Formula & Symmetry & System & Functional & Remark & Result & experiment \\
\hline
Sc3Ni6Si2 & No. 229 & (211) face, spin polarization neglected & DFT-PBEsol & - & surface energy 2.26 J/m² & - \\
BeGeN2 & No. 115 & - & DFT-r2SCAN & - & shear modulus 159 GPa; Young's modulus 382 GPa & - \\
TaNbB2 & Amm2 & - & DFT-PBEsol & - & shear modulus 220 GPa; Young's modulus 527 GPa & - \\
AlWO4 & C2/m & - & DFT-HSE06 & - & calculated band gap 2.34 eV & - \\
VReN3 & No. 63 & (041) face & DFT-r2SCAN & - & work function 4.54 eV & - \\
SmOI & P4/nmm & - & DFT-r2SCAN & - & density 6.29 g/cm³; energy above competing phases -187 meV/atom & - \\
Na2ZnGeO4 & No. 7 & (110) face & DFT-r2SCAN & may be polar & surface energy 0.78 J/m² & - \\
Fe5Ga3 & No. 65 & - & DFT-r2SCAN & - & formation energy -0.09 eV per atom & - \\
In2GaAs3 & No. 119 & - & DFT-r2SCAN & - & bulk modulus 61 GPa & - \\
CdZnBe3S5 & No. 4 & - & HSEsol & - & calculated band gap 4.38 eV & - \\
Tl3Ga3(TeO6)(AsO4)2 & No. 150 & - & DFT-HSE06 & - & volume 14.9 Å³ per atom & - \\
SrPd4Sn12 & No. 204 & - & r²SCAN+rVV10 & - & formation energy -0.35 eV per atom & - \\
TlLa11Nb4O28 & No. 6 & - & DFT-HSE06 & - & calculated band gap 3.46 eV & - \\
spinel Y2CdSe4 & No. 227 & (100) face & r²SCAN+rVV10 & - & surface energy 0.69 J/m² & - \\
PtS2 & No. 164 & - & HSE06+D3 & - & volume 17.1 Å³ per atom & volume = 18.26 Å³/atom (diffraction) \\
(H3O)LiSO4 & No. 33 & - & DFT-HSE06 & - & calculated band gap 7.69 eV & - \\
Ba3GeTe5 & No. 140 & - & r²SCAN+rVV10 & - & bulk modulus 30 GPa & - \\
Sr2CaAlO4F & No. 127 & - & an estimate of Ce³⁺'s light (PBEsol ΔSCF and a learned potential's force constants) & - & estimated Stokes shift of Ce³⁺ 0.21 eV; estimated width of each of Ce³⁺'s two emission bands at 300 K 188 meV & - \\
Li2Ga2Ge2Si10Se2S & P-3m1 & - & r²SCAN+rVV10 & - & magnetic moment 0.00 μB per atom & - \\
Cs2NaGdH2F4 & P-3m1 & - & DFT-HSE06 & - & calculated band gap 3.86 eV & - \\
SrCaMgSi2O7 & No. 35 & - & DFT-r2SCAN & - & magnetic moment 0.00 μB per atom & - \\
Nb3O4(PO4)2F & No. 14 & - & r²SCAN+rVV10 & - & density 3.56 g/cm³; energy above competing phases 32 meV/atom; cohesive energy 6.25 eV/atom & - \\
CaTh(PO4)2 & No. 62 & - & DFT-r2SCAN & - & volume 13.1 Å³ per atom & - \\
Sc2Zr2GeS8 & No. 12 & - & DFT-r2SCAN & - & elongation of the equilibrium shape 1.27; flatness of the equilibrium shape 4.33; share of the equilibrium shape on its main form of face 71 %; mean surface energy of the equilibrium shape 0.20 J/m²; formation energy of a 5 nm particle -1.609 eV per atom & - \\
Ba4Sn3O10 & No. 139 & - & DFT-HSE06 & - & complexity factor of the electrons in HSE06 1.1; electron mass in HSE06, in the lightest direction 0.28 mₑ; electron mass in HSE06, in the heaviest direction 0.75 mₑ; least vertical distance from the electrons' band to the next, near its edge, in HSE06 1.36 eV; assured complexity factor of the electrons in HSE06 1.1; assured density-of-states mass of the electrons in HSE06 0.37 mₑ & - \\
Ta5Nb3C4 & No. 156 & - & DFT-r2SCAN & - & resistivity times mean free path 24.4 10⁻¹⁶ Ω m²; resistivity times mean free path, along the best axis 20.9 10⁻¹⁶ Ω m²; resistivity times mean free path, along the worst axis 26.7 10⁻¹⁶ Ω m²; spin polarisation of the current, negative for the minority spin 0.00 % & - \\
MgCdTa4O12 & No. 65 & - & DFT-HSE06 & - & formation energy -2.76 eV per atom & - \\
Cu5Sb4Te5 & No. 44 & (011) face & DFT-r2SCAN & - & surface energy 0.39 J/m² & - \\
Sn12V5S22 & No. 2 & - & r²SCAN+rVV10 & - & density 4.73 g/cm³; energy above competing phases 47 meV/atom; cohesive energy 4.15 eV/atom; states at Fermi level 0.23 per eV per atom & - \\
Sr10Sb2Te7 & No. 119 & element: Sb & r²SCAN, initial state alone & - & mean initial-state estimate of the Sb 3d5/2 binding energy 526.10 eV; range of the initial-state estimates of Sb 3d5/2 over the sites 0.00 eV & - \\
Na2CuZnAl3Si2 & No. 44 & - & DFT-r2SCAN & - & formation energy -0.14 eV per atom & - \\
Mn2Ti2F15 & No. 4 & (10-1) face & r²SCAN+U+rVV10 & - & surface energy 0.22 J/m² & - \\